| formula | space group | system | method | remark | result | lab value |
|---|---|---|---|---|---|---|
| orthorhombic Ba3Au4Ga4 | Immm | - | r2SCAN meta-GGA | - | V/N 26 Å3/atom | - |
| triclinic TlBaLaSc2Se2S4 | P-1 | - | Boltzmann equation in the hybrid HSE06 | - | fraction of the lattice thermal conductivity due to wave-like tunneling at 300 K with the HSE06 hybrid functional 33 %; max-to-min anisotropy ratio of the phonon thermal conductivity at 300 K from HSE06 BTE calculations 1.74; smallest principal value of the HSE06 BTE lattice thermal conductivity tensor at 300 K 0.61 W m-1 K-1; mean phonon Γ/ω (HSE06, 300 K) 4.3 %; average lattice thermal conductivity at 300 K from the Boltzmann transport equation (HSE06) 0.79 W m-1 K-1 | - |
| tetragonal Tl4CaTe3 | I4/mcm | (001)-oriented surface | r2SCAN+rVV10 | may be polar | γ_surf 0.6 J/m^2 | - |
| hexagonal Ni3GaTe2 | P63/mmc | - | r2SCAN meta-GGA | - | r2SCAN plasma frequency 4.88 eV; line resistivity at 8 nm linewidth and 300 K (square cross-section, r2SCAN) 31.3 uOhm cm; ρ_ph(77 K) from Ziman's formula with r2SCAN 3.69 uOhm cm; Drude mean free time of electrons at 300 K from the r2SCAN functional 10.2 fs; phonon-limited temperature coefficient of resistivity α (r2SCAN, 300 K) 0.352 % per K; ratio of the largest to the smallest principal resistivity 1.57 | - |
| ScMnPt2 | P4/mmm | - | r2SCAN meta-GGA | - | shear elastic modulus 71 GPa; elastic modulus (E) 185 GPa | - |
| trigonal GeSbSe | P-3m1 | - | HSE06 with spin-orbit coupling | - | HSE06 band gap including spin–orbit coupling 0.00 eV; E_inv (HSE06, negative for inverted bands) -0.96 eV; topologically nontrivial band gap calculated with HSE06 0.00 eV | - |
| orthorhombic ScInTe3 | Cmc21 | - | HSE06 hybrid DFT | - | computed bandgap 1.2 eV | - |
| rhombohedral Ca2Cu3Zn14 | R-3m | - | r2SCAN meta-GGA | - | bulk modulus K 89 GPa | - |
| trigonal Ti4N3Cl2 | P-3m1 | - | vdW-DF3-opt2 | - | heat of formation -1.9 eV atom⁻¹ | - |
| rhombohedral NaScS2 | R-3m | (10-14)-oriented surface | r2SCAN+rVV10 | - | γ_surf 0.6 J/m^2 | - |
| Cs3SbTe4 | Pnma | (110) surface | r2SCAN+rVV10 | perhaps lowered by a distortion | γ_surf 0.3 J/m^2 | - |
| monoclinic Fe4B6O13 | Cm | - | r2SCAN+U | - | shear elastic modulus 15 GPa; elastic modulus (E) 42 GPa | - |
| tetragonal Sc2IrPt | P4/mmm | - | r2SCAN meta-GGA | - | V/N 17 Å3/atom | - |
| ZnO | P42/mnm | - | r2SCAN meta-GGA | - | V/N 12 Å3/atom | ZnO (P63mc): volume 11.90 Å³/atom (293 K, diffraction) |
| triclinic K3Pb5ThF17 | P1 | - | r2SCAN meta-GGA | - | V/N 16 Å3/atom | - |
| TlSe-type thallium indium disulfide | - | - | r2SCAN+rVV10 | - | total magnetic moment per atom 0.0 μB per atom | - |
| trigonal IrZn5 | P3m1 | element: Zn | r2SCAN, harmonic | - | 1D u_rms(Zn) at 298 K (r2SCAN) 0.105 angstrom | - |
| Cd4GeTeS5 | Cc | - | r2SCAN meta-GGA | - | V/N 26 Å3/atom | - |
| YPO4 | P21/c | - | r2SCAN meta-GGA | - | heat of formation -3.3 eV atom⁻¹ | - |
| Cu3TaTe4 | Fmm2 | - | r2SCAN meta-GGA | - | maximum directional lattice thermal conductivity at 300 K from the Boltzmann transport equation with r2SCAN 2.74 W m-1 K-1 | - |
| orthorhombic Ag2CuTaS4 | Pmn21 | - | HSE06 hybrid DFT | with a line 91% as strong at 375 cm⁻¹ | HSE06 frequency of the most intense IR mode 398 cm-1 | - |
| Th3P4-type titanium(IV) nitride | - | (110)-oriented surface | r2SCAN meta-GGA | - | γ_surf 1.8 J/m^2 | - |
| tetragonal LiGa2Al | P4/mmm | (100)-oriented surface | r2SCAN meta-GGA | - | E_vac − E_F 3.9 eV | - |
| hexagonal BeNb2O4 | P63/mmc | - | r2SCAN meta-GGA | - | total magnetic moment per atom 0.0 μB per atom | - |